Computed values

TlInGe2Se6 [P1]; HSE06 hybrid DFT; calculated band gap: 2.69 eV [observed: TlInGe2Se6 (trigonal, R3): band gap 2.38 eV]
monoclinic CuNiF5 [C2, no. 5], element: Cu; r2SCAN+U+V; mean U by linear response in r2SCAN: 5.82 eV; mean V to the ligands by linear response in r2SCAN: 0.76 eV
hexagonal RbMn2Cl5 [P6/mmm, no. 191]; r2SCAN+U; volume: 37.6 Å³ per atom
trigonal manganese monoselenide (MnSe) [P-3m1, no. 164]; r2SCAN+rVV10; largest atomic moment: 4.19 μB; magnetisation: 0.00 T; lead of parallel spins over the best other order: -139 meV per magnetic atom
cubic MgTiN2 [Fd-3m, no. 227]; r2SCAN meta-GGA; density: 4.26 g/cm³; cohesive energy: 5.56 eV/atom
tetragonal CsAuCl2 [I4/mcm, no. 140]; r2SCAN meta-GGA; density: 4.81 g/cm³; energy above competing phases: 17 meV/atom; cohesive energy: 3.02 eV/atom
orthorhombic CoMnCrO4 [Imma, no. 74]; r2SCAN+U; largest atomic moment: 3.96 μB; magnetisation: 0.00 T; lead of parallel spins over the best other order: -17 meV per magnetic atom
Ti2Pt2In [P42/mnm]; r2SCAN meta-GGA; density: 11.67 g/cm³; energy above competing phases: -29 meV/atom; cohesive energy: 5.50 eV/atom; states at Fermi level: 0.61 per eV per atom
W2FeCoSi2 [Ama2], no spin; r2SCAN meta-GGA; energy of formation: -0.26 eV per atom
NaSbS2 [Pm]; r2SCAN+rVV10; density: 3.69 g/cm³; cohesive energy: 3.30 eV/atom [observed: NaSbS2 (β, NaCl type, high-temperature modification, Fm-3m): density 3.6 g/cm³ (X-ray density)]
tetragonal RbCoF4 [P4/mbm, no. 127]; r2SCAN meta-GGA; volume: 15.0 Å³ per atom
NiTa2O6 [Immm]; DFT (PBE); net moment: 0.00 μB per atom
monoclinic Mn3Fe5As4 [Pm, no. 6]; r2SCAN meta-GGA; density: 7.07 g/cm³; energy above competing phases: 89 meV/atom; cohesive energy: 3.87 eV/atom; states at Fermi level: 0.31 per eV per atom
hexagonal Hf3Ru3Ge2P [P-62m, no. 189]; r2SCAN meta-GGA; energy of formation: -0.91 eV per atom
Na2Yb7As6 [R-3]; DFT (PBE); net moment: 0.10 μB per atom
FeBe4Al [F-43m]; DFT (PBE); net moment: 0.13 μB per atom
otavite (CdCO3) [R-3c]; r2SCANh; calculated least direct gap: 5.38 eV; density: 5.01 g/cm³; energy above competing phases: -208 meV/atom [observed: density 5 g/cm³ (otavite)]
monoclinic ferric niobate (FeNbO4) [C2/m, no. 12]; r2SCAN+U+rVV10; net moment: 0.00 μB per atom
monoclinic Rb2CoI4 [P2_1/m, no. 11]; r2SCAN+U; net moment: 0.00 μB per atom
orthorhombic ordered BaTe0.5S1.5 [Pmc2_1, no. 26]; HSE06 hybrid DFT; calculated band gap: 1.39 eV
triclinic PdSiBr8 [P-1, no. 2]; r2SCAN+rVV10; density: 4.30 g/cm³; energy above competing phases: 25 meV/atom; cohesive energy: 2.67 eV/atom
orthorhombic lanthanum orthotantalate; r2SCANh; volume: 13.6 Å³ per atom [observed: volume 13.70 Å³/atom (diffraction)]
pyrargyrite Ag3SbS3 [R3c]; r2SCAN, on the structure from r2SCAN+rVV10; electronic permittivity in r2SCAN: 8.54
orthorhombic BaSiN2 [Cmce, no. 64]; r2SCAN meta-GGA; density: 5.27 g/cm³; energy above competing phases: -133 meV/atom; cohesive energy: 5.44 eV/atom